Calculations on Mg2CdN2 in I4/mmm with PET-OMat-S (machine-learned potential) yield an atomic volume of 13.3 A^3/atom.
With DFT-PBEsol, we obtain for kesterite Li2CuPS4 an atomic volume of 18.3 A^3/atom.
With DFT-r2SCAN, we obtain for CaAlAsO in P6_3mc, hexagonal an atomic volume of 18.5 A^3/atom.
With SCAN+rVV10, we obtain for Ga2AlPAs2 in I-4m2 (at 0.5 GPa) an atomic volume of 21.6 A^3/atom.
With DFT-PBEsol, we obtain for InGaAlN3 in Cm, monoclinic ((010) biaxial strain, ε = +1.6%) an atomic volume of 12.5 A^3/atom.
With DFT-r2SCAN, we obtain for BeZn4Se3Te2 in Imm2, orthorhombic (under uniaxial strain of -1.5% in the [010] direction) an atomic volume of 23.6 A^3/atom.
Calculations on TaNbRuCu in P2/m, monoclinic with DFT-r2SCAN yield an atomic volume of 15.3 A^3/atom.
With PET-OMat-S (machine-learned potential), we obtain for NiAg3 in P4/mmm, tetragonal an atomic volume of 15.9 A^3/atom.
With optPBE-vdW, we obtain for Cs2Be2BrCl5 in Cm, monoclinic an atomic volume of 29.4 A^3/atom.
Calculations on Na2InSbI5Br in P1 with MACE-MPA-0 (machine-learned potential) yield an atomic volume of 41.7 A^3/atom.
With DFT-HSE06, we obtain for A15 niobium-germanium in Pm-3n, cubic (under uniaxial strain of -1.5% in the [110] direction) an atomic volume of 16.8 A^3/atom. When unstrained Nb3Ge (Pm-3n) is measured, the volume is 17.25 Å³/atom (diffraction).
With DFT-r2SCAN, we obtain for Li3YSc2S3Te3 in P31m, trigonal an atomic volume of 24.8 A^3/atom.